First-principles data

PBE+U predicts that CuFe11O17 [Cm] has a highest spin magnetic moment among all atomic sites of 4.260 μ_B. rigid-ion Morse (force field) predicts that GeO₄Si [C2] (at 9 GPa) has a cell volume per atom of 12.9 Å³/atom. r2SCAN predicts that C₅Ta₄W [R-3m] has a heat of formation of -0.53 eV atom⁻¹. PBEsol gives Ga₂V [P6₄22] a mass per unit volume of 7.219 g cm⁻³, a mean nearest-neighbour (NN) spacing of 2.562 Å, an a-axis lattice constant of 4.819 Å, a unit-cell parameter c of 6.532 Å and an avg. NN distance at the Ga site (10 neighbors) of 2.709 Å. PBEsol predicts that In₂Sb₂Se₃Te₃ [Imm2] (-3% [001] uniaxial strain) has a cell volume per atom of 27.2 Å³/atom. PW91 gives LuO₆Sc₂Y [P4/mmm] (remark: doubtful) a m_h* (harmonic average over directions) of 0.650 m_e. PET-OMAD-S (machine-learned potential) gives AuZr2 [I4/mmm] a lowest ω_opt(Γ) (< 0 if imaginary) of 88.06 cm^-1. r2SCAN predicts that AsCu₆SbSe₈ [Amm2] (-0.75% (001) biaxial strain) has a theoretical E_gap of 0.00 eV. optB88-vdW gives Ag [R-3m] (at 4 GPa) a cell volume per atom of 17.3 Å³/atom. Experiment gives Ag (Fm-3m) at ambient pressure a volume of 16.87 Å³/atom (diffraction). PBE0 gives 3C-AlN a theoretical minimum direct band gap of 6.449 eV. Experiment gives AlN (F-43m) a smallest direct gap of 5.93 eV (film, spectroscopic ellipsometry). GW (G₀W₀@PBE) predicts that Al₂O₃ [R-3] (-1.5% (0001) biaxial strain) has a theoretical minimum direct band gap of 8.669 eV. When unstrained Al2O3 (α, R-3c) is measured, the band gap is 8.8 eV (300 K). PBEsol predicts that GaRu₃ [Fm-3m] has a theoretical E_gap of 0.00 eV. PBE+D3(BJ) predicts that In₂SSe [P6₃mc] has a m_h* (harmonic average over directions) of 0.203 m_e, a VRH shear modulus G of 15.44 GPa, a Young's modulus (Voigt–Reuss–Hill average) of 39.44 GPa, an elastic stiffness coefficient c11 of 69.01 GPa and an elastic stiffness coefficient c12 of 23.18 GPa. PBE+D3(BJ) predicts that 1T-NiTe2 [P-3m1] (+1.5% biaxial strain in the (10-10) plane) has a unit-cell parameter c of 5.198 Å, a mass per unit volume of 7.835 g cm⁻³, a mean nearest-neighbour (NN) spacing of 2.575 Å, a d_min(Te–first shell) of 2.575 Å, a longest Te bond length in the first coordination shell of 2.586 Å and an out-of-plane strain ε_⊥ for the (10-10) orientation of -1.077 %. Measurements on unstrained NiTe2 (melonite, P-3m1) find a = 3.843, c = 5.265 Å and a density of 7.575 g/cm³ (X-ray density). HSEsol gives BiTe [P6₃/mmc] (starting from the wurtzite structure) a theoretical E_gap of 0.00 eV. LDA gives Li₂MoO₆Sn [R-3] (biaxially strained by -4.5% in the (0001) plane, cell otherwise fixed) a mean nearest-neighbour (NN) spacing of 1.844 Å, a d_min(O–first shell) of 1.820 Å and a longest O bond length in the first coordination shell of 2.004 Å. PBE predicts that Al₃Ga₅N₈ [Cm] (-2.4% (001) biaxial strain) has an a-axis lattice constant of 10.76 Å, a unit cell dimension b of 6.215 Å, a unit-cell parameter c of 5.226 Å, a mass per unit volume of 5.149 g cm⁻³, a mean nearest-neighbour (NN) spacing of 1.895 Å and a d_min(N–first shell) of 1.872 Å. vdW-DF-C09 gives PdNiSi2 [Pmn21] (-1% biaxial strain in the (100) plane) a DOS near E_F (about ±0.2 eV) of 0.251 states/eV per atom. r2SCAN gives SiGe [Cm] a heat of formation of 0.03 eV atom⁻¹. PBEsol predicts that AlGaS₆Sc₂ [R3] has an a-axis lattice constant of 6.293 Å, a unit-cell parameter c of 16.78 Å, a mass per unit volume of 3.281 g cm⁻³, a mean nearest-neighbour (NN) spacing of 2.409 Å, a d_min(Ga–first shell) of 2.381 Å and a longest Ga bond length in the first coordination shell of 2.625 Å. PBE predicts that TiGe2O6 [C222] (remark: doubtful) has a m_h* (harmonic average over directions) of 3.512 m_e. HSE06@PBE gives Al₂Ga₃InN₆ [P-4m2] (+1.5% (001) biaxial strain) a theoretical minimum direct band gap of 2.462 eV. r2SCAN predicts that GeSiW [Cmcm] (+2% (010) biaxial strain) has an a-axis lattice constant of 4.719 Å, a unit cell dimension b of 7.930 Å, a unit-cell parameter c of 4.716 Å, a mass per unit volume of 10.71 g cm⁻³, a mean nearest-neighbour (NN) spacing of 2.608 Å and a d_min(W–first shell) of 2.638 Å. PET-OMat-S (machine-learned potential) predicts that 51R-SiC [R3m] (+1.6% biaxial strain in the (0001) plane) has a strain energy of 9.151 meV/atom and a direction-averaged in-plane stress σ_ip (positive for tension) of 8.461 GPa. CHGNet 0.3.0 (machine-learned potential) predicts that Mn₄O₈Zn [C2/m] (+1.6% (001) biaxial strain) has a cell volume per atom of 12.1 Å³/atom. PBE predicts that Mg₃N₂O₈ [P2₁/c] (+2% [001] uniaxial strain, lateral dimensions fixed) has a strain energy of 1.482 meV/atom and a σ_uniaxial (tensile > 0) of 2.679 GPa. r²SCAN+rVV10 predicts that HfS₂ [Pa-3] has a cell volume per atom of 20.3 Å³/atom. PBEsol gives Hf2RuNi [P4/mmm] (+2% biaxial strain in the (001) plane, other dimensions held) (remark: doubtful) a strain energy of 16.12 meV/atom. PBEsol gives P₂ScTa [P-3m1] (biaxially strained by +3% in the (0001) plane, cell otherwise fixed) a mean nearest-neighbour (NN) spacing of 2.576 Å, a d_min(Sc–first shell) of 2.615 Å and a longest Sc bond length in the first coordination shell of 2.741 Å. LDA gives an isolated sheet of Al₂GaInSe₃Te (remark: doubtful) an ionization potential (IP) of 5.95 eV. SevenNet-l3i5 (machine-learned potential) predicts that Bi₂Cl₂OTe [P-4m2] has a cell volume per atom of 24.9 Å³/atom. PBE predicts that Nd3FeCo8Cd6 [Cmmm] has a heat of formation of 0.06 eV atom⁻¹.